Simulation summary

At the HSE06 level, BaGaUO$_5$ (space group C2/c, monoclinic) shows a sizes of the largest moments within atomic spheres (U) of 0.87 μB.

According to HSE06, Cs3Fe2Br9 (space group P63/mmc) has a sizes of the largest moments within atomic spheres (Fe) of 4.03 μB and a sizes of the largest moments within atomic spheres (Br) of 0.14 μB.

At the HSE06 level, BaMn2CmO6 (space group P4/mmm) shows a sizes of the largest moments within atomic spheres (Cm) of 6.67 μB and a sizes of the largest moments within atomic spheres (Mn) of 3.12 μB.

According to HSE06, Rb$_2$NaMoOF$_5$ (space group Fmm2, orthorhombic) has a sizes of the largest moments within atomic spheres (Mo) of 0.92 μB.

At the HSE06 level, W$_3$O$_8$ (space group P2/c, monoclinic) shows a sizes of the largest moments within atomic spheres (W) of 0.83 μB.

According to HSE06, KCaUBr6 (space group P-31c) has a sizes of the largest moments within atomic spheres (U) of 2.79 μB.

According to HSE06, Cs$_3$V$_4$O$_8$(TeO$_3$)$_2$Cl (space group Pnnm, orthorhombic) has a sizes of the largest moments within atomic spheres (V) of 0.68 μB.

At the HSE06 level, VSnTlF6 (space group P1, #1) shows a sizes of the largest moments within atomic spheres (V) of 1.49 μB.

At the HSE06 level, KBe2MoF8 (space group R-3) shows a sizes of the largest moments within atomic spheres (Mo) of 1.78 μB.

According to HSE06, CrV2O6 (space group C2/m) has a sizes of the largest moments within atomic spheres (Cr) of 2.55 μB and a sizes of the largest moments within atomic spheres (V) of 0.44 μB.

At the HSE06 level, Sr$_3$LaMn$_2$W$_2$O$_{12}$ (space group P2$_1$, monoclinic) shows a sizes of the largest moments within atomic spheres (Mn) of 4.18 μB and a sizes of the largest moments within atomic spheres (W) of 0.37 μB.

According to HSE06, Cs$_3$Ca(AsO$_4$)$_2$ (space group C2/m, monoclinic) has a sizes of the largest moments within atomic spheres (O) of 0.38 μB.

According to HSE06, Fe$_2$SnI$_8$ (space group C2/m, monoclinic) has a sizes of the largest moments within atomic spheres (Fe) of 3.85 μB and a sizes of the largest moments within atomic spheres (I) of 0.15 μB.

According to HSE06, Cs2VBr2Cl4 (space group I4/mmm) has a sizes of the largest moments within atomic spheres (V) of 0.96 μB.

At the HSE06 level, La$_4$Ce$_3$AcN$_8$ (space group R-3m, rhombohedral) shows a sizes of the largest moments within atomic spheres (Ce) of 0.82 μB.

According to HSE06, Cs3PdS2 (space group R-3c) has a sizes of the largest moments within atomic spheres (Pd) of 0.51 μB and a sizes of the largest moments within atomic spheres (S) of 0.12 μB.

According to HSE06, Ra2CdReO6 (space group Fm-3m) has a sizes of the largest moments within atomic spheres (Re) of 0.45 μB.

According to HSE06, MnNbOF5·4H2O (space group P21) has a sizes of the largest moments within atomic spheres (Mn) of 4.24 μB.

According to HSE06, Mg$_2$MnNbO$_6$ (space group P1, triclinic) has a sizes of the largest moments within atomic spheres (Mn) of 3.31 μB.

According to HSE06, RaTc$_2$P$_2$ (space group I4/mmm, tetragonal) has a sizes of the largest moments within atomic spheres (Tc) of 0.34 μB.

At the HSE06 level, Ba$_2$LaMoO$_6$ (space group P2$_1$/c, monoclinic) shows a sizes of the largest moments within atomic spheres (Mo) of 0.51 μB.

According to HSE06, CoC4O4·6H2O (space group P21/c) has a sizes of the largest moments within atomic spheres (Co) of 2.65 μB.

At the HSE06 level, Cu9O2(SeO3)4Cl6 (space group C2/m) shows a sizes of the largest moments within atomic spheres (Cu) of 0.76 μB, a sizes of the largest moments within atomic spheres (O) of 0.12 μB and a sizes of the largest moments within atomic spheres (Cl) of 0.11 μB.

According to HSE06, Mn2FeO4 (space group C2/m) has a sizes of the largest moments within atomic spheres (Mn) of 4.08 μB, a sizes of the largest moments within atomic spheres (Fe) of 3.77 μB and a sizes of the largest moments within atomic spheres (O) of 0.11 μB. Measurements on Mn2FeO4 (alloy, I41/amd) find an ordered moment of 4.65 μB (for Mn, 10 K, neutron powder diffraction).